Compound  Space group  Case  Method  Remark  Result  measured
V2CN  P-3m1  spins ferromagnetic  PBEsol  -  volume 8.7 Å³ per atom  -
CuNi7  Fm-3m  -  MACE-MPA-0 (machine-learned potential)  -  energy of formation 0.02 eV per atom  -
4H-Ge  P63/mmc  -  vdW-DF-cx  -  volume 23.8 Å³ per atom  Ge (Fd-3m): volume = 22.64 Å³/atom (298 K, diffraction)
edgarbaileyite (Hg6Si2O7)  -  -  PBEsol  -  hole mass (harmonic mean over directions) 0.736 m_e  -
ScIn2AlO6  P-6m2  -  r2SCAN+rVV10  -  lowest optical phonon at the zone centre (negative if imaginary) 85.57 cm⁻¹  -
HfTaSi4  P2/c  -  PBEsol  -  density 8.714 g/cm³; mean distance to the nearest neighbour 2.561 Å; lattice constant a 4.865 Å; lattice constant b 8.716 Å; lattice constant c 4.873 Å; β of the conventional cell 119.5 °  -
MgZnW2O6  R3  -  PBE  -  density of states within about 0.2 eV of the Fermi level 0.512 states/eV per atom  -
VMoSe2Te2  -  sheet  PBE  -  density of states within about 0.2 eV of the Fermi level 0.521 states/eV per atom  -
Cs3TaO8  I-42m  -  HSE06@PBE  -  calculated smallest direct gap 5.564 eV  -
ordered Sr0.5Ca0.5CuO2  P4/mmm  +1% biaxial strain in the (001) plane, other dimensions held  MACE-MPA-0 (machine-learned potential)  -  energy relative to the unstrained cell 2.905 meV/atom; mean in-plane stress, positive in tension 3.543 GPa  -
Ti5SnN6  C2/m  -  PET-OMat-S (machine-learned potential)  -  bulk modulus 235 GPa  -
ZrCo2  Fd-3m  -  PBEsol  -  density of states within about 0.2 eV of the Fermi level 1.233 states/eV per atom  -
argutite (germanium oxide)  -  +2.25% shear strain between [100] and [001]  rigid-ion Morse (force field)  -  energy relative to the unstrained cell 2.509 meV/atom; shear stress 3.798 GPa  -
InGa2P3  I-4m2  -3.6% uniaxial strain along [100], other dimensions held  PBEsol  doubtful  mean electron mass 0.35 electron masses  -
AlP5N6  P-6m2  -  PBEsol+D3(BJ)  -  density of states within about 0.4 eV of the Fermi level 0.285 states/eV per atom  -
La3Ga2Al2Cl  Cm  +1.6% uniaxial strain along [010]  MACE-MPA-0 (machine-learned potential)  -  energy relative to the unstrained cell 1.583 meV/atom; uniaxial stress, positive in tension 1.275 GPa  -
ZrHfMo2Si4  Pmm2  -  PBEsol  -  density of states within about 0.2 eV of the Fermi level 0.547 states/eV per atom  -
ordered AlP0.25As0.5Sb0.25  Pmm2  -0.5% uniaxial strain along [001]  PBE+D3(BJ)  -  calculated band gap 0.95 eV  -
Hf3SiO8  P2/m  at 8 GPa  SevenNet-0 (machine-learned potential)  -  volume 11.1 Å³ per atom  -
ordered PbS0.5Se0.25Te0.25  -  two-dimensional crystal  HSE06  doubtful  electron affinity 2.82 eV  -
Au2PdSn3  P-3m1  -  PBEsol  -  density 11.07 g/cm³; mean distance to the nearest neighbour 2.766 Å; lattice constant a 4.207 Å; lattice constant c 16.76 Å; mean distance from the Pd site to its 8 nearest neighbours 2.749 Å  -
NaLiO  F-43m  -  HSE06@PBE  -  calculated band gap 4.47 eV  -
Cd2ZnS2Se  I-4m2  -0.5% biaxial strain in the (001) plane  Stillinger-Weber (force field)  -  energy relative to the unstrained cell 0.415 meV/atom; mean in-plane stress, positive in tension -0.563 GPa  -
magnesium monoxide  -  two-dimensional crystal  PBEsol  -  mean distance to the nearest neighbour 1.987 Å; height between the outermost atoms 0.000 Å; lattice constant a 2.810 Å; mean distance from the Mg site to its 4 nearest neighbours 1.987 Å  -